When Cd3ZnS3Te [P3m1] (+1.5% biaxial strain in the (0001) plane) is calculated with LDA, the mean atomic volume is 25.4 Å^3/atom.
When gold tin antimonide (AuSnSb) [P3m1, no. 156] is calculated with PBEsol, the mean atomic volume is 24.4 Å^3/atom.
When the La-Y-Al-In compound LaYAl$_2$In$_2$ [P-3m1, no. 164] is calculated with r2SCAN, the mean atomic volume is 24.7 Å^3/atom.
We ran HSE06 on scandium indium nitride (ScInN$_2$) [P4mm, no. 99] and found that its mean atomic volume is 11.9 Å^3/atom.
When Cd$_2$SeS [Cmmm, no. 65] is calculated with Stillinger-Weber (force field), the mean atomic volume is 28.7 Å^3/atom.
When scandium zinc tin oxide (Sc$_2$ZnSnO$_6$) [R3, no. 146] is calculated with PBEsol, the mean atomic volume is 11.5 Å^3/atom.
We ran r2SCAN on Cs$_3$TaS$_2$Se$_2$ [Fmm2, no. 42] ((001) plane strained biaxially by +1%) and found that its mean atomic volume is 40.1 Å^3/atom.
When MgYAuAg [F-43m] is calculated with PET-OMAD-S (machine-learned potential), the mean atomic volume is 20.1 Å^3/atom.
We ran PET-OMat-S (machine-learned potential) on potassium strontium phosphide (KSrP) [R-3m, no. 166] and found that its mean atomic volume is 34.7 Å^3/atom.
We ran r2SCAN on wurtzite MgSe [P63mc] and found that its mean atomic volume is 26.2 Å^3/atom.
We ran PBEsol on Sc$_4$Te$_7$Se [P1, no. 1] and found that its mean atomic volume is 28.0 Å^3/atom.
When tetragonal potassium niobate (uniaxial [001] strain of -2%) is calculated with r2SCAN, the mean atomic volume is 12.8 Å^3/atom. Experiment gives unstrained KNbO3 (P4mm) a volume of 12.98 Å³/atom (diffraction).